| Compound | Space group | System | lab value | Method | Remark | Result |
|---|---|---|---|---|---|---|
| CdGeSi2O7 | C2 | on the lattice of CdSnSi2O7 | - | PBE0 | - | calculated smallest direct gap 4.299 eV |
| orthorhombic As₂MgO₈Si | No. 38 | +2% uniaxial strain along [010] | - | HSE06@PBE | - | calculated band gap 4.1 eV |
| tetragonal ordered Hf₀.₂₅Zr₀.₇₅O₂ | No. 111 | +2% biaxial strain in the (001) plane | - | PBEsol | - | calculated smallest direct gap 3.746 eV |
| wurtzite GaAs | P63mc | -2.4% biaxial strain in the (0001) plane | unstrained GaAs (F-43m): volume = 22.59 Å³/atom (diffraction) | GFN1-xTB (tight binding) | - | volume 23 Å³/atom |
| PtPdSi2 | Pmn21 | +2.4% uniaxial strain along [100] | - | SevenNet-0 (machine-learned potential) | - | volume 15 Å³/atom |
| orthorhombic ordered Rb₀.₅Li₀.₅TaO₃ | No. 38 | -3% biaxial strain in the (001) plane | - | PBE | - | volume 13 Å³/atom |
| double perovskite barium zinc tungstate | - | -2.4% uniaxial strain along [110] | unstrained Ba2ZnWO6 (Fm-3m): static permittivity = 29.1 (ceramic, at 6.8 GHz, sintered at 1330 C) | PBEsol | - | static dielectric constant 31 |
| monoclinic Mn-Fe-Pd compound MnFePd | No. 8 | on the lattice of MnFeNi | - | PBE | - | calculated band gap 0.0 eV |
| trigonal AlAsGa₂P₂ | No. 156 | - | - | HSE06@PBE | - | calculated band gap 2.2 eV |
| trigonal S₂Se₂TaW | No. 156 | +2.4% biaxial strain in the (0001) plane | - | PBE | - | density of states within about 0.2 eV of the Fermi level 0.426 states/eV per atom |
| In3GaSe2S2 | R3m | -1% biaxial strain in the (0001) plane | - | LDA | - | electron effective mass 0.10 m_e |
| monoclinic GeNi₃RuSi₃ | No. 6 | - | - | PBEsol | - | volume 13 Å³/atom |
| monoclinic GeN₄Si₂ | No. 6 | -1.2% biaxial strain in the (001) plane | - | PET-OMat-S (machine-learned potential) | - | energy relative to the unstrained cell 4.090 meV/atom; mean in-plane stress, positive in tension -4.897 GPa |
| KLaZr2O6 | Pmm2 | - | - | LDA | doubtful | electron effective mass 0.64 m_e |
| TiPtSi2 | Pmn21 | +1.5% biaxial strain in the (001) plane | - | PBE | - | calculated band gap 0.0 eV |
| trigonal ordered Sc₀.₂₅In₀.₂₅Al₀.₅N | No. 156 | -1.5% biaxial strain in the (11-20) plane | - | PET-MAD-S 1.6 (machine-learned potential) | - | volume 12 Å³/atom |